Computed values

crystal	space group	method	result	experiment
ThGa2	P4/nmm	DFT-PBE	volume 23 Å^3/atom	ThGa2 (I41/amd): volume = 22.10 Å³/atom (diffraction)
LaRhGe	Pnma	DFT-PBEsol	crystal density 8.70 g/cm^3; total density of states (TDOS) at E_F 0.52 per eV per atom	-
W2O2Se5	C2/c	DFT-HSE06	calculated bandgap energy 1.8 eV	-
LaHfN2	R-3m	DFT-r2SCAN	elongation of the Wulff shape 1.05; degree of flatness of the equilibrium particle shape 1; percentage of total facet area from the dominant form in the equilibrium morphology 93 %; weighted surface energy γ̄ (Wulff shape) 1.12 J m-2; formation energy ΔE_f for a 5 nm crystallite -1.632 eV per atom; sphericity Ψ of the equilibrium particle shape 0.83	-
SiO2: α-quartz with 1 O and 1 H added, in charge state +1, structure 739a40	-	PBEsol	energy change from the start 0.09 eV	-
ZrO2: monoclinic ZrO2 with 1 Nb added, and 2 O and 1 Zr removed, in charge state +2, structure 24a4c6	-	PBEsol	energy change from the start -0.53 eV	-
Mn(IV) impurity center in a K2SiF6 host under 4 GPa of applied pressure	-	embedded-cluster CASCI(3,5) on r²SCAN orbitals	position of the ⁴T_2g absorption band 2.546 eV; energy difference between the ⁴T_2 absorption and emission maxima 0.370 eV; photon energy of the emitted light 1.799 eV	-
hafnium nitride iodide(001)	P4/nmm	r²SCAN+D4	surface energy γ 0.1 J m-2	-